With r²SCAN+D3(BJ), we obtain for TaPtTe5 (Cmcm) a volume per atom of 28.0 Å³/atom.
Experiment gives Ba (Im-3m) a volume of 63.44 Å³/atom (300 K, diffraction). With MACE-MPA-0 (machine-learned potential), we obtain for hcp Ba (P63/mmc) a volume per atom of 63.2 Å³/atom.